formula	symmetry	case	theory	remark	bulk modulus [GPa]	experimental value
rocksalt InP	-	pressure: 1 GPa	GFN1-xTB (tight binding)	-	105	InP (6-coordinate, Fm-3m): bulk modulus = 130 GPa (high-pressure phase)
BaPtSn	P2_13	-	PET-MAD-S 1.6 (machine-learned potential)	-	59	-
Ba2Zn2Se3S	C2/m	-	PET-OMat-S+D3(BJ) (machine-learned potential)	-	26	-
LaAlO3	P2_1/m	-	DFT (PBEsol)	-	125	LaAlO3 (rhombohedral perovskite, R-3c): bulk modulus = 177 GPa (XRD)
ZrTi2N	Cmmm	-	DFT (r2SCAN)	-	149	-
Nb3WTi2C6	P-3m1	-	PET-OMAD-S (machine-learned potential)	-	270	-
ScB4Sb5	I-4	-	PET-MAD-S 1.6+D3(BJ) (machine-learned potential)	-	76	-
Ag5Pd3	P2/m	-	DFT (PBEsol)	-	147	-
Fe7Pd	I4/mmm	-	EAM (force field)	-	177	-
Ta2CrRu	P4/mmm	-	hybrid DFT (HSE06)	-	266	-
Sr3Ta2TiO9	P-3m1	-	hybrid DFT (HSE06)	-	191	-
Rb2NaBi	P6_3/mmc	fixed K2NaBi cell	BEEF-vdW	-	16	-
BaAg2TlSe4	I-42m	-	PET-OMAD-S (machine-learned potential)	-	44	-
Pt5Au	P4/mmm	-	DFT (r2SCAN)	-	244	-
NbIrGe	P-42m	-	DFT (r2SCAN)	-	188	-
Zr2Ti3Cr	R-3m	-	PET-OMat-S (machine-learned potential)	-	99	-
Ti4Ru	R-3m	-	SevenNet-0 (machine-learned potential)	-	145	-
KCaSbCl6	P312	-	PET-OMat-S (machine-learned potential)	-	13	-
Ga4AlAs2Sb3	Imm2	-	PET-OMAD-S (machine-learned potential)	-	55	-
La2FeIr4Ge3	P-4m2	-	PET-OMat-S (machine-learned potential)	not the ground state	141	-
Hf2V3Os	R-3m	-	MACE-MPA-0 (machine-learned potential)	-	173	-
Mg4Sn2STe5	P3m1	-	DFT (PBEsol)	-	51	-
SrRhO6I	P312	-	SevenNet-0+D3(BJ) (machine-learned potential)	-	89	-
Rb3NiH6	Fm-3m	-	N12	-	20	-